Simulation summary

Task: estimate the DFT-HSE06 result for BaSrLa2Au4Sn4 (C2/m, monoclinic).
Answer: volume 28.3 Å³ per atom

Q: What does PBEsol+D3 give for ICl3 (P-1, triclinic) (P = 2 GPa)?
A: The volume is 24.4 Å³ per atom.
As measured, ICl3 (P-1) at ambient pressure has a volume of 29.24 Å³/atom (123 K, diffraction).

Q: What does DFT-HSE06 give for Y3Ru2In (P4/mmm, tetragonal)?
A: The volume is 21.8 Å³ per atom.

Q: What does MACE-MPA-0 (machine-learned potential) give for LaPtAs (P-6m2)?
A: The volume is 22.9 Å³ per atom.

Q: What does DFT-r2SCAN give for ScAl3N4 (Amm2, orthorhombic)?
A: The volume is 11.8 Å³ per atom.

Q: What does DFT-r2SCAN give for Cu2GeS3 (Imm2)?
A: The volume is 18.3 Å³ per atom.

Q: What does DFT-r2SCAN give for Ta2Co (I4/mcm, tetragonal) (-3% (001) biaxial strain)?
A: The volume is 14.7 Å³ per atom.
In experiments on unstrained Ta2Co (I4/mcm), the volume is 15.49 Å³/atom (diffraction).

Q: What does DFT-r2SCAN give for YZr2N3 (P-3m1)?
A: The volume is 12.8 Å³ per atom.

Q: What does DFT-PBEsol give for SrRuNi (Imma)?
A: The volume is 17.4 Å³ per atom.

Q: What does DFT-r2SCAN give for In4As3Bi (P-43m, cubic)?
A: The volume is 30.8 Å³ per atom.

Q: What does MACE-MPA-0+D3(BJ) (machine-learned potential) give for GaAlNP (P3m1, trigonal) (uniaxially strained by +1.5% along [0001])?
A: The volume is 15.4 Å³ per atom.

Task: estimate the DFT-r2SCAN result for LuMgNO (P4/mmm, tetragonal) (+3% (110) biaxial strain).
Answer: volume 12.4 Å³ per atom

Task: estimate the DFT-HSE06 result for CsHS (I4mm, tetragonal).
Answer: volume 34.4 Å³ per atom

Q: What does optB88-vdW give for Rb4SnP2 (R-3m, rhombohedral)?
A: The volume is 41.0 Å³ per atom.

Q: What does DFT-HSE06 give for AuAg2 (C2/m)?
A: The volume is 17.6 Å³ per atom.

Q: What does DFT-r2SCAN give for Ti3NbN4 (I4/mmm)?
A: The volume is 9.8 Å³ per atom.